First-principles data

At the DFT (PBE) level, NaLaZr2O6 [No. 123] (at 8 GPa) shows a V/N of 13.5 Å³ per atom.
According to DFT (PBEsol), YCrO3 [Pnma] (remark: not the ground state) has a V/N of 10.8 Å³ per atom.
According to DFT (PBEsol), KAsO2 [Pbcm] (-1% biaxial strain in the (100) plane) has a V/N of 17.6 Å³ per atom. Experiment gives unstrained KAsO2 (Pbcm) a volume of 18.03 Å³/atom (diffraction).
According to LAK, Fe3PtNi2 [P4/mmm] has a V/N of 12.8 Å³ per atom.
At the rVV10 level, WO3 (tungstic oxide) [No. 221] (-0.75% biaxial strain in the (110) plane) shows a V/N of 14.1 Å³ per atom. Experiment gives unstrained WO3 (P21/c) a volume of 13.24 Å³/atom (diffraction).
According to PET-OMAD-S (machine-learned potential), PdAuCu2Sn2 [No. 65] has a V/N of 17.0 Å³ per atom.
At the DFT (PBEsol) level, Na6AsPS4Se4 [No. 1] shows a V/N of 22.6 Å³ per atom.
At the PET-OMAD-S+D3(BJ) (machine-learned potential) level, AgBiO2 [No. 26] (-2% biaxial strain in the (001) plane) (remark: doubtful: it relaxed to a cell whose proportions differ from the given one's by over 8%) shows a V/N of 14.2 Å³ per atom.
At the PBE+D3(BJ) level, TiSnTe4 [P-3m1] shows a V/N of 27.9 Å³ per atom.
According to DFT-LDA, ordered PbSe0.5Te0.5 [No. 166] has a V/N of 30.5 Å³ per atom.
According to PBEsol+D3, ordered ZnS0.6Se0.4 [No. 160] has a V/N of 20.3 Å³ per atom.
At the SevenNet-0 (machine-learned potential) level, TiSiO4 (titanium orthosilicate) [No. 3] shows a V/N of 16.8 Å³ per atom.
According to MACE-MPA-0 (machine-learned potential), InCrO3 [No. 33] has a V/N of 11.1 Å³ per atom.
At the DFT (PBEsol) level, Nb2Se5 [No. 139] shows a V/N of 39.1 Å³ per atom.
At the TPSS level, RhCu2Al6 [No. 12] (at 15 GPa) shows a V/N of 14.6 Å³ per atom.
According to MACE-MPA-0 (machine-learned potential), YMg2 [P63/mmc] has a V/N of 26.4 Å³ per atom. In the lab, YMg2 (P63/mmc) shows a volume of 25.47 Å³/atom (diffraction).